Calculations on KCoMnF$_7$ (space group P-1) with r²SCAN+U yield a volume per atom of 13.5 Å³ per atom.
In experiments on KIO4 (I41/a), the volume is 17.49 Å³/atom (diffraction). Calculations on KIO$_4$ (space group I4$_1$/a) with DFT (PBE) yield a volume per atom of 18.7 Å³ per atom.
With DFT (r2SCAN), we obtain for Cs$_3$InSn$_5$ (space group I4mm) a volume per atom of 49.3 Å³ per atom.
With DFT (r2SCAN), we obtain for CaNiSn (space group P4/nmm) a volume per atom of 22.4 Å³ per atom.
Experimentally, CsAlF4 (P-62m) has a volume of 16.12 Å³/atom (diffraction). With DFT (r2SCAN), we obtain for CsAlF$_4$ (space group P4/mmm) a volume per atom of 15.0 Å³ per atom.
Calculations on YNi$_6$Sn$_2$ (space group P6mm) with DFT (r2SCAN) yield a volume per atom of 14.8 Å³ per atom.
Calculations on ZrMoSb (space group Pnma) with DFT (r2SCAN) yield a volume per atom of 20.2 Å³ per atom.
Calculations on Li$_3$NiMn$_2$F$_{12}$ (space group I4$_1$md) with r²SCAN+U yield a volume per atom of 10.7 Å³ per atom.
Measurements on BaGe2 (I41/amd) find a volume of 27.93 Å³/atom (diffraction). With DFT (r2SCAN), we obtain for BaGe$_2$ (space group Imma) a volume per atom of 28.4 Å³ per atom.
With DFT (r2SCAN), we obtain for LiTaWO6 (space group P312) a volume per atom of 12.0 Å³ per atom.
When RbDy2CuSe4 (Cmcm) is measured, the volume is 25.94 Å³/atom (diffraction). Calculations on RbDy$_2$CuSe$_4$ (space group Cmcm) with DFT (PBE) yield a volume per atom of 26.7 Å³ per atom.
With DFT (PBE), we obtain for Cr2O2(BO3) (space group C2/c) a volume per atom of 9.1 Å³ per atom.
With DFT (r2SCAN), we obtain for Rb$_2$Ag(CN)$_2$ (space group P-1) a volume per atom of 32.1 Å³ per atom.
As measured, LaVOSe2 (C2/m) has a volume of 19.20 Å³/atom (293 K, diffraction). With r²SCAN+rVV10, we obtain for LaVOSe$_2$ (space group C2/m) a volume per atom of 19.2 Å³ per atom.
With hybrid DFT (HSE06), we obtain for ordered Mg$_{0.75}$Cd$_{0.25}$S (space group R-3m) a volume per atom of 18.2 Å³ per atom.
Calculations on ordered Cs$_{0.5}$K$_{0.5}$ (space group P-6m2) with DFT (PBE) yield a volume per atom of 94.2 Å³ per atom.
With DFT (r2SCAN), we obtain for Ba$_4$Pt$_2$Sn (space group I-42d) a volume per atom of 36.3 Å³ per atom.
Calculations on KSbF$_6$ (space group R-3m) with r²SCAN0 yield a volume per atom of 15.2 Å³ per atom.
With DFT (r2SCAN), we obtain for BaSrMn4N4 (space group P4/mmm) a volume per atom of 14.0 Å³ per atom.
Calculations on ReCoSi (space group Cmcm) with DFT (r2SCAN) yield a volume per atom of 11.6 Å³ per atom.
With DFT (r2SCAN), we obtain for LuB$_2$C$_4$ (space group Pmma) a volume per atom of 9.7 Å³ per atom.
Calculations on Th$_2$Pd$_2$Sn (space group P4/mbm) with DFT (PBEsol) yield a volume per atom of 23.2 Å³ per atom.
With DFT (PBE), we obtain for Tb$_2$SF$_4$ (space group R-3m) a volume per atom of 14.2 Å³ per atom.
Calculations on RbSnTaO$_5$ (space group P2$_1$/m) with DFT (r2SCAN) yield a volume per atom of 16.5 Å³ per atom.
Calculations on Pd$_2$PtS$_6$ (space group P2$_1$/c) with r²SCAN+rVV10 yield a volume per atom of 19.4 Å³ per atom.
With DFT (r2SCAN), we obtain for CrNiRh (space group Cmmm) a volume per atom of 12.6 Å³ per atom.
With DFT (PBE), we obtain for LaCr$_2$Ge$_2$ (space group I4/mmm) a volume per atom of 19.2 Å³ per atom.
As measured, CuS (P63/mmc) has a volume of 16.96 Å³/atom (295 K, diffraction). Calculations on CuS (space group R3m) with DFT (PBE) yield a volume per atom of 15.7 Å³ per atom.
Calculations on Li$_4$Ba$_5$Cd$_2$S$_9$ (space group R3m) with DFT (PBEsol) yield a volume per atom of 25.5 Å³ per atom.
Calculations on LiMo$_3$Se$_3$ (space group Pmna) with DFT (r2SCAN) yield a volume per atom of 22.1 Å³ per atom.
Calculations on BiTh$_3$Se$_4$Br (space group Pm) with HSEsol yield a volume per atom of 26.2 Å³ per atom.
With DFT (r2SCAN), we obtain for Ta5W4Sn (space group R-3m) a volume per atom of 17.3 Å³ per atom.